compound, space group, system, theory, remark, result, expt.
Pb2HfTiO6, I4mm, "In substituting for Pb, 1 in 8", DFT-HSE06, doubtful, calculated widest gap near the Fermi level 1.343 eV, -
hexagonal ZnTe, P63mc, "neutral O at an interstitial site (O_i), cell size N_atoms = 36", HSE06@PBE, -, calculated widest gap near the Fermi level 2.338 eV; calculated gap between filled and empty levels 2.338 eV, "ZnTe (P63mc): band gap 2.3 eV (nanostructure, micro-photoluminescence of single nanowires at room temperature)"
triclinic Pb2SeTe, P-1, -, AM05, -, calculated widest gap near the Fermi level 0.451 eV; calculated gap between filled and empty levels 0.451 eV, "PbSe0.5Te0.5 (alloy, Fm-3m): band gap 0.3 eV (300 K, optical gap)"
orthorhombic In3GaP4, Amm2, "Sn replacing Ga (SnGa), site fraction 1/4", DFT-PBEsol, -, calculated widest gap near the Fermi level 0.351 eV; calculated gap between filled and empty levels 0.000 eV, "In0.75Ga0.25P (P63mc): band gap 1.6 eV (nanostructure, 10 K, photoluminescence assigned to band-to-band emission)"
w-BN, P63mc, "neutral N vacancy, 48-atom cell", DFT-PBE, -, calculated widest gap near the Fermi level 3.568 eV; calculated gap between filled and empty levels 0.275 eV, "undoped BN (hexagonal, P63/mmc): band gap 5.95 eV"
monoclinic Hg3Bi2S2Cl8, C2/m, -, HSE06@PBE, -, calculated widest gap near the Fermi level 4.033 eV; calculated gap between filled and empty levels 4.033 eV, band gap 3.26 eV (optical measurement)
tetragonal BSbO4, I41/amd, -, DFT-r2SCAN, -, calculated widest gap near the Fermi level 3.373 eV; calculated gap between filled and empty levels 2.401 eV, -
GaSe, -, 2D form, DFT-PBEsol, -, calculated widest gap near the Fermi level 2.097 eV; calculated gap between filled and empty levels 2.097 eV, -
rhombohedral LaBiFe2O6, R3, "Co replacing Fe (CoFe) (site 1 of 2), site fraction 1/6", DFT-HSE06, -, calculated widest gap near the Fermi level 2.207 eV; calculated gap between filled and empty levels 2.207 eV; net spin moment of the cell 1 μB; largest spin moment on one atom 4.129 μB, "undoped LaBiFe2O6 (orthorhombic perovskite, Pnma): band gap 2.17 eV (ceramic, UV-Vis-NIR diffuse reflectance)"
Zr2N2S, C2/m, "As substituting for S, under +2.4% of biaxial strain in the (11-20) plane, 1 in 7", DFT (LDA), -, calculated widest gap near the Fermi level 0.366 eV; calculated gap between filled and empty levels 0.000 eV, "Zr2N2S (P63/mmc): optical gap 2.9 eV (film, nanostructure, 99 nm, ellipsometry)"
monoclinic In2GaAlSb4, Pm, "neutral Al self-interstitial (Al_i), cell size N_atoms = 32", DFT-PBEsol, -, calculated widest gap near the Fermi level 0.260 eV; calculated gap between filled and empty levels 0.000 eV, -
monoclinic CdZn4S4Se, Cm, -, HSE06@PBE, -, calculated widest gap near the Fermi level 1.565 eV; calculated gap between filled and empty levels 1.565 eV, -